Simulation summary

Within TASK, CO2 (carbon dioxide) [P42/mnm] (under 4 GPa) is found to have a calculated band gap of 8.8 eV.
Within QSGW, TiSiO4 [Cmmm] (on the lattice of GeSiO4) is found to have a calculated band gap of 4.0 eV.
Fe2Ni9Sn [P4/mmm] was studied in DFT-PBEsol (remark: without LO-TO splitting), where its top zone-centre optical mode equals 287 cm-1.
WRh2Co [Cmcm] was studied in DFT-PBEsol, where its volume per atom equals 13 A^3/atom.
Within PET-OMat-S+D3(BJ) (machine-learned potential), CIN [Pmmn] (under 1.5 GPa) (remark: doubtful: it relaxed to a cell whose proportions differ from the given one's by over 8%) is found to have a lowest optical-branch frequency at the BZ center (negative for an imaginary mode) of 65.54 cm-1.
Ti4Ge2SnPb [P2/m] was studied in DFT-HSE06, where its lowest optical-branch frequency at the BZ center (negative for an imaginary mode) equals 60.79 cm-1.
Mg3In2O6 [R3m] was studied in DFT-HSE06, where its calculated band gap equals 2.9 eV.
Within PET-OMat-S (machine-learned potential), MgAg2SiTeSe3 [Cm] is found to have a bulk modulus of 45 GPa.
Within rev-vdW-DF2, ordered GaSe0.5S0.5 [R3m] (biaxial ε∥ = +1%, (0001) plane) is found to have a me* of 0.14 m_0.
Cd3STe2 [Imm2] (on the lattice of Hg3STe2) was studied in EV93, where its calculated band gap equals 1.2 eV.
Within DFT-HSE06, Au4SnGeSb2 [Imma] (ordered, space group Imma, 62% unlike pairs) is found to have a density of states within about 0.4 eV of the Fermi energy of 0.380 states/eV per atom.
Within DFT-r2SCAN, Sc2InSe [R-3m] is found to have a density of states within about 0.2 eV of the Fermi energy of 0.525 states/eV per atom and a mean magnitude of the group velocity on the Fermi surface of 4.078 10⁵ m/s.
Ta5Ag3 [C2/m] was studied in WC, where its density of states within about 0.2 eV of the Fermi energy equals 0.844 states/eV per atom.
MgFeCl6 [R-3] was studied in DFT-PBEsol, where its calculated band gap equals 0.0 eV.
KCdCrBr6 [P312] was studied in SCAN, where its largest on-site spin moment equals 2.961 μB.
Pt2AgAuGa4 [Pm] was studied in HSE12s, where its density of states within about 0.2 eV of the Fermi energy equals 0.216 states/eV per atom.
Zr8C4O [P-4m2] (biaxial ε∥ = +1.5%, (001) plane) was studied in DFT-PBEsol, where its density of states within about 0.4 eV of the Fermi energy equals 0.565 states/eV per atom, its total energy per atom referenced to zero strain equals 8.148 meV per atom and its avg. in-plane stress (+ = tension) equals 5.649 GPa.
MgV2O2F8 [C2/m] was studied in r2SCAN+D3(BJ), where its volume per atom equals 14 A^3/atom.
Within DFT-r2SCAN, Fe5CoNi [R3m] (biaxial ε∥ = +3%, (10-10) plane) is found to have a net magnetization of 2.2 μB per atom.
Ru3PtNi2 [P3m1] was studied in DFT-PBEsol, where its net magnetization equals 0.2 μB per atom.
Sr2ZrIrO6 [C2/m] (at 4 GPa) was studied in DFT (LDA), where its net magnetization equals 0.0 μB per atom.
Within HISS, PtCo4Ni3 [Pmm2] (biaxial ε∥ = +2%, (010) plane) (remark: doubtful: the cells may be in different spin or electronic states, so their differences needn't come from the stated change) is found to have a density of states within about 0.2 eV of the Fermi energy of 0.270 states/eV per atom, a degree of spin polarisation around EF of -25.96 % and a largest on-site spin moment of 2.261 μB.
Within DFT-PBEsol, CsPbBr3 (caesium lead bromide) [I4/mcm] is found to have a relative energy vs. the Pnma polymorph of 7.85 meV per atom.
InMnGaCl6 [P312] (without spin polarization) was studied in DFT-PBEsol, where its energy difference ΔE with respect to the ferromagnetically initialised state equals 1564 meV per Mn atom.
PbSe2 [Pbcn] was studied in DFT-r2SCAN, where its calculated density equals 6.442 g/cm³, its mean NN distance equals 2.615 Å, its cell parameter a equals 5.397 Å, its b-axis lattice constant equals 8.446 Å, its c lattice constant equals 8.260 Å and its mean distance d_avg of the 3 nearest atoms from the Se site equals 2.855 Å.
Within MACE-MPA-0 (machine-learned potential), ordered SnSe0.6Te0.4 [R-3m] is found to have a bulk modulus of 43 GPa.
Within DFT-PBEsol, AgCu3Sn3 [I4mm] is found to have a calculated density of 8.638 g/cm³, a mean NN distance of 2.710 Å and a mean first-shell distance at the Sn site of 3.053 Å.
Within DFT-r2SCAN, ScPb2TaO6 [P4/mcc] is found to have a calculated band gap of 2.6 eV.
TiZnIn [P63/mmc] was studied in HSE12s, where its elastic constant C33 equals 205.7 GPa, its elastic constant C44 equals 63.13 GPa, its Hill-averaged Poisson ratio equals 0.262, its polycrystalline longitudinal sound velocity equals 5.049 km/s, its transverse elastic wave velocity in the polycrystal equals 2.867 km/s and its θD from elastic constants equals 364.6 K.
KNa2Pb2Cl8 [P-1] was studied in AM05 (remark: doubtful: it includes the strain energy of another functional's geometry), where its heat of formation equals -1.4 eV/atom.
TiSn3S6Te2 [P3m1] was studied in DFT (LDA), where its calculated band gap equals 0.0 eV.
Within optB86b-vdW+SOC, MnFe2Al [P4/mmm] is found to have a net magnetization of 1.4 μB per atom. Measurements on MnFe2Al (Fm-3m) find a saturation moment per atom of 0.295 μB (spontaneous magnetisation).